- NiCu2ScB in P4/mmm: SevenNet-0 (machine-learned potential) elastic constant C44 20.88 GPa, Poisson's ratio (Hill average) 0.378, longitudinal speed of sound in a polycrystal 6.004 km/s, transverse speed of sound in a polycrystal 2.656 km/s, elastic Debye temperature 381.1 K
- HfTi2Ru3Fe3Ge3 in Imm2: AM05 (remark: doubtful: it includes the strain energy of another functional's geometry) formation energy -0.6 eV per atom
- 1T-NbTe2 in P-3m1, +0.75% [11-20] uniaxial strain: r²SCAN+D3(BJ) lowest optical phonon at the zone centre (negative if imaginary) 112.2 cm⁻¹
- SnMgN2 in I-42d, +2% [100] uniaxial strain: PBEsol on HSE06 bands + SOC electron mobility at 300 K (mean over directions) 1039 cm²/(V s), electron mobility at 300 K (along the stress) 1037 cm²/(V s), electron mobility at 300 K (across the stress, on average) 1040 cm²/(V s)
- CaAuP in P63/mmc: DFT (PBEsol) density 7.327 g/cm³, mean distance to the nearest neighbour 2.672 Å, lattice constant a 4.230 Å, lattice constant c 7.839 Å, mean distance from the P site to its 10 nearest neighbours 3.003 Å [experiment: a = 4.245, c = 7.87 Å (diffraction)]
- Al2ZnCu4Hf in P4/mmm: r2SCAN meta-GGA density 8.284 g/cm³, mean distance to the nearest neighbour 2.588 Å, lattice constant a 4.104 Å, lattice constant c 6.571 Å, mean distance from the Hf site to its 12 nearest neighbours 2.778 Å
- Pd3VTi4 in P4/mmm: PET-MAD-S 1.6 (machine-learned potential) bulk modulus 142 GPa
- CdAgRbTe2 in I-4m2: WC mean electron effective mass 0.12 electron masses